AuAlS₂ (P2/c, No. 13)
functional: hybrid DFT (HSE06)
lattice constant a: 6.955 Å
lattice constant b: 3.550 Å
lattice constant c: 6.151 Å
density: 6.354 g/cm³
mean distance to the nearest neighbour: 2.345 Å
β of the conventional cell: 97.45 °

B2 ScRu (Pm-3m)
functional: DFT (PBEsol)
lattice constant a: 3.167 Å
density: 7.634 g/cm³
mean distance to the nearest neighbour: 2.743 Å
mean distance from Ru to its 8 nearest neighbours: 2.743 Å
lab value: a = 3.203 Å (CsCl type), density = 7.4 g/cm³ (B2)

CrSbF6 (R-3)
functional: hybrid DFT (HSE06)
remark: doubtful: two programs disagree under PBEsol
lattice constant a: 5.656 Å

RbLi₂Sb (R3m, No. 160)
functional: DFT (PBEsol)
lattice constant a: 4.787 Å
lattice constant c: 19.11 Å
density: 2.905 g/cm³
mean distance to the nearest neighbour: 2.893 Å

PbO (Imm2, No. 44), +0.8% (001) biaxial strain
functional: DFT (r2SCAN)
lattice constant a: 3.601 Å
lattice constant b: 13.98 Å
lattice constant c: 4.785 Å
density: 9.235 g/cm³
mean distance to the nearest neighbour: 2.275 Å
shortest distance from Pb to its first shell of neighbours: 2.250 Å
lab value: unstrained PbO (phase not stated): density = 9.5 g/cm³ (given as relative density)

Au₃Cu (P6₃/mmc, No. 194)
functional: DFT (r2SCAN)
lattice constant a: 5.618 Å
lattice constant c: 4.725 Å
density: 16.82 g/cm³
mean distance to the nearest neighbour: 2.777 Å

Ba₂TaSnO₆ (P4/mmm, No. 123), under uniaxial strain of +1.5% in the [110] direction
functional: DFT (r2SCAN)
lattice constant a: 4.173 Å
lattice constant c: 8.390 Å
density: 7.619 g/cm³
mean distance to the nearest neighbour: 2.215 Å
shortest distance from Sn to its first shell of neighbours: 2.087 Å
longest distance from Sn to its first shell of neighbours: 2.242 Å

CaFe2O4-type SrIn₂O₄, -0.8% (001) biaxial strain
functional: DFT (r2SCAN)
lattice constant a: 9.772 Å
lattice constant b: 3.250 Å
lattice constant c: 11.61 Å
density: 6.871 g/cm³
mean distance to the nearest neighbour: 2.222 Å
shortest distance from Sr to its first shell of neighbours: 2.536 Å
lab value: SrIn2O4 (Pnma): a = 9.809, b = 3.265, c = 11.449 Å (diffraction, on the paper's own axes)

BaSrBiAsO₆ (R3, No. 146)
functional: hybrid DFT (HSE06)
lattice constant a: 5.863 Å
lattice constant c: 14.10 Å
density: 7.179 g/cm³
mean distance to the nearest neighbour: 2.059 Å

orthorhombic LaScO₃ (Pnma, No. 62)
functional: DFT (r2SCAN)
lattice constant a: 5.796 Å
lattice constant b: 8.097 Å
lattice constant c: 5.678 Å
density: 5.780 g/cm³
mean distance to the nearest neighbour: 2.157 Å
shortest distance from Sc to its first shell of neighbours: 2.097 Å
lab value: a = 5.794, b = 8.095, c = 5.678 Å (295 K, on the paper's own axes), density = 5.786 g/cm³ (perovskite, from unit-cell volume)

stannite Cu₂CdGeSe₄
functional: DFT (r2SCAN)
lattice constant a: 5.774 Å
lattice constant c: 11.08 Å
density: 5.646 g/cm³
mean distance to the nearest neighbour: 2.440 Å
shortest distance from Se to its first shell of neighbours: 2.407 Å
longest distance from Se to its first shell of neighbours: 2.662 Å
lab value: a = 5.747 Å (α, stannite type), density = 5.45 g/cm³ (α, stannite type)

Al2Te3 (Cc), at 0.5 GPa
functional: DFT (r2SCAN)
lattice constant a: 7.281 Å
lattice constant b: 12.77 Å
lattice constant c: 7.252 Å
density: 4.538 g/cm³
mean distance to the nearest neighbour: 2.594 Å
shortest distance from Al to its first shell of neighbours: 2.547 Å
lab value: Al2Te3 (phase not stated) at ambient pressure: density = 4.54 g/cm³

ordered Cd₀.₂₅Zn₀.₇₅WO₄ (P2, No. 3), +2% (100) biaxial strain
functional: DFT (r2SCAN)
lattice constant a: 6.708 Å
lattice constant b: 5.899 Å
lattice constant c: 7.064 Å
density: 7.728 g/cm³
mean distance to the nearest neighbour: 1.875 Å
shortest distance from O to its first shell of neighbours: 1.781 Å

Ruddlesden-Popper Ba₂SnO₄ (I4/mmm, No. 139), under uniaxial strain of +1% in the [110] direction
functional: DFT (r2SCAN)
lattice constant a: 4.176 Å
lattice constant c: 13.27 Å
density: 6.564 g/cm³
mean distance to the nearest neighbour: 2.234 Å
shortest distance from Sn to its first shell of neighbours: 2.062 Å
longest distance from Sn to its first shell of neighbours: 2.088 Å
lab value: Ba2SnO4 (I4/mmm): density = 6.4 g/cm³ (nanostructure, experimental, nanocrystalline powder, hydrostatic in toluene); unstrained Ba2SnO4 (K2MgF4 type, I4/mmm): a = 4.14, c = 13.295 Å

Mg3ZnSeTe3 (Cm), -1.5% biaxial strain in the (100) plane
functional: hybrid DFT (HSE06)
lattice constant a: 14.84 Å
lattice constant b: 4.356 Å
lattice constant c: 7.549 Å
density: 4.140 g/cm³
mean distance to the nearest neighbour: 2.627 Å
shortest distance from Se to its first shell of neighbours: 2.507 Å

ordered ZnTe₀.₅Se₀.₅ (Cm, No. 8), +1.6% (001) biaxial strain
functional: DFT (PBEsol)
lattice constant a: 15.24 Å
lattice constant b: 4.203 Å
density: 4.640 g/cm³
mean distance to the nearest neighbour: 2.483 Å
shortest distance from Se to its first shell of neighbours: 2.413 Å
strain normal to the (001) plane: -1.788 %

TiIr (Cmmm, No. 65), -1.5% (001) biaxial strain
functional: DFT (r2SCAN)
lattice constant a: 5.848 Å
lattice constant b: 6.740 Å
lattice constant c: 2.953 Å
density: 13.70 g/cm³
mean distance to the nearest neighbour: 2.641 Å
shortest distance from Ir to its first shell of neighbours: 2.641 Å

double perovskite Ba₂InSbO₆
functional: DFT (r2SCAN)
lattice constant a: 8.291 Å
density: 7.077 g/cm³
mean distance to the nearest neighbour: 2.195 Å
lab value: a = 8.269 Å (cubic, doubled perovskite cell); Ba2InSbO6 (tetragonal): density = 7.33 g/cm³

In₄NP₂Sb (P-4m2, No. 115)
functional: DFT (r2SCAN)
lattice constant a: 4.154 Å
lattice constant c: 11.47 Å
density: 5.514 g/cm³
mean distance to the nearest neighbour: 2.478 Å

Ba₂CuO₂F₂ (I4/mmm, No. 139)
functional: DFT (r2SCAN)
lattice constant a: 3.909 Å
lattice constant c: 14.64 Å
density: 6.060 g/cm³
mean distance to the nearest neighbour: 2.386 Å
shortest distance from F to its first shell of neighbours: 2.708 Å
longest distance from F to its first shell of neighbours: 2.885 Å

RbHgScF₆ (P312, No. 149), under uniaxial strain of -2.4% in the [11-20] direction
functional: DFT (r2SCAN)
lattice constant a: 5.938 Å
density: 4.281 g/cm³
mean distance to the nearest neighbour: 2.145 Å
shortest distance from Rb to its first shell of neighbours: 2.825 Å
longest distance from Rb to its first shell of neighbours: 2.848 Å
mean transverse strain: 1.128 %

ordered Ga₀.₂₅Al₀.₇₅N (P-43m, No. 215), at 5 GPa
functional: DFT (r2SCAN)
lattice constant a: 4.367 Å
density: 4.120 g/cm³
mean distance to the nearest neighbour: 1.884 Å
shortest distance from N to its first shell of neighbours: 1.877 Å
longest distance from N to its first shell of neighbours: 1.936 Å
change in volume: -2.260 %

SiC (Pnnm, No. 58)
functional: DFT (r2SCAN)
lattice constant a: 5.093 Å
lattice constant b: 5.549 Å
lattice constant c: 3.072 Å
density: 3.068 g/cm³
mean distance to the nearest neighbour: 1.754 Å
lab value: SiC (4H, P63mc): density = 3.16 g/cm³

NbPt (Pmma), +1.6% uniaxial strain along [001]
functional: DFT (r2SCAN)
lattice constant a: 4.600 Å
lattice constant b: 2.780 Å
lattice constant c: 5.112 Å
density: 14.63 g/cm³
mean distance to the nearest neighbour: 2.780 Å
shortest distance from Pt to its first shell of neighbours: 2.780 Å